GGA-PBEsol run on Co4Cr3Sn2 (space group P-3m1) (remark: not the ground state) finished: net spin moment = 0.96 μB per atom
TM run on Ag2Co2Cu3 (space group R3m) finished: net spin moment = 0.50 μB per atom
BEEF-vdW run on Ba3NiNb2O9 (space group P-3m1), -2.25% uniaxial strain along [11-20], other dimensions held finished: net spin moment = 0.13 μB per atom [measured: unstrained Ba3NiNb2O9 (P-3m1): saturation moment per atom 0.1467 μB (polycrystal, in a saturating field, 1.4 K, high-field DC magnetization)]
mBEEF run on D019 Fe3Ge (space group P63/mmc), spins up-up-down-down finished: net spin moment = 0.00 μB per atom [measured: Fe3Ge (ε (hexagonal), P63/mmc): saturation moment per atom 1.65 μB]
r²SCAN run on Ag2NiO4Pb (space group P2/m) (remark: not the ground state) finished: net spin moment = 0.25 μB per atom
LDA run on IrTi3 (space group Fm-3m) (remark: not the ground state) finished: net spin moment = 0.00 μB per atom
HSE03 run on NpBr3 (space group P63/m) finished: net spin moment = 1.00 μB per atom
rVV10 run on CuMn4Pt3 (space group I4/mmm), external pressure of 15 GPa (remark: doubtful) finished: net spin moment = 1.23 μB per atom
PBEsol+U run on wolframite-type NiO4W, external pressure of 8 GPa finished: net spin moment = 0.33 μB per atom
BEEF-vdW run on F6GeRh (space group R-3) finished: net spin moment = 0.12 μB per atom
r2SCAN+rVV10 run on Cs2MnBr4 (space group I4/mmm), on the lattice of Cs2MnCl4 finished: net spin moment = 0.71 μB per atom
r²SCAN run on FeMo4Nb5 (space group P4/mmm) finished: net spin moment = 0.11 μB per atom
LDA run on Bi2FeO6Sc (space group P4/mmm) finished: net spin moment = 0.19 μB per atom
GGA-PBEsol run on EuGaSi (space group P63/mmc) finished: net spin moment = 2.31 μB per atom
r²SCAN run on CuGa4MnSe8 (space group R3m) finished: net spin moment = 0.28 μB per atom
LDA run on Co4IrRu (space group C2/m) finished: net spin moment = 1.19 μB per atom
GGA-PBEsol run on Cr2TiW2N5 (space group P3m1), P3m1 order with 5% unlike pairs finished: net spin moment = 0.04 μB per atom
HSE run on Al3GaMn3O12Y (space group R-3), 120° spin configuration finished: net spin moment = 0.00 μB per atom
PBEsol+SOC run on Cu6CoNi (space group P-6m2) finished: net spin moment = 0.20 μB per atom
HSE run on F6HgMn (space group C2/m) finished: net spin moment = 0.38 μB per atom
r²SCAN run on Mn5Ta4Y (space group P4/mmm) finished: net spin moment = 0.44 μB per atom
GGA-PBEsol run on Mn2N (space group Pnnm), +2% biaxial strain in the (001) plane, other dimensions held finished: net spin moment = 1.28 μB per atom
PBEsol+U run on CaMn2O5 (space group Pmmn), ε_[001] = +3%, uniaxial finished: net spin moment = 0.00 μB per atom
r²SCAN run on MnF3 (space group C2/c), spins parallel finished: net spin moment = 1.00 μB per atom